[HISS+SOC] In₃CuLa₄ (space group #25), -0.5% uniaxial deformation along [010]: calculated band gap E_g = 0.0 eV
[HSE06] Ag₄SrBa₃Se₆ (space group #8): calculated band gap E_g = 2.0 eV
[r2SCAN50] wurtzite AlP (space group #186), (0001) in-plane biaxial strain of -1.6% (remark: doubtful: the k-points may have missed a band edge, or a crossing of bands): calculated band gap E_g = 4.9 eV [expt.: unstrained AlP (F-43m): band gap = 2.52 eV (0 K, indirect)]
[vdW-DF-cx] NiSr₂BaS₄ (space group #15) (remark: not the ground state): calculated band gap E_g = 0.0 eV
[HSE06] Nb₂MgO₅ (space group #63), at the lattice parameters of MgTi₂O₅: calculated band gap E_g = 1.2 eV
[HSE03] Heusler SnPd₂Sc (space group #225), +3% uniaxial deformation along [001]: calculated band gap E_g = 0.0 eV [expt.: unstrained SnPd2Sc (Fm-3m): band gap = 0 eV (a metal, no gap)]
[r2SCAN+D3(BJ)+SOC] Bi₂Sr₂O₇ (space group #74), -1.6% uniaxial deformation along [001]: calculated band gap E_g = 0.9 eV
[HSE06] AgAu₃ (space group #25): calculated band gap E_g = 0.0 eV
[LDA] YScSi2O7 (space group C2): calculated band gap E_g = 4.8 eV
[r2SCANh+SOC] NbAs₂ (space group #12) (remark: doubtful): calculated band gap E_g = 0.2 eV [expt.: band gap = 0 eV (a metal, no gap)]
[HSE06] Al₄PtAg₅La₂ (space group #65): calculated band gap E_g = 0.0 eV
[r2SCAN] GaN, +2.4% uniaxial deformation along [112̄0]: calculated band gap E_g = 2.2 eV [expt.: unstrained GaN (wurtzite, P63mc): band gap = 3.42 eV (300 K)]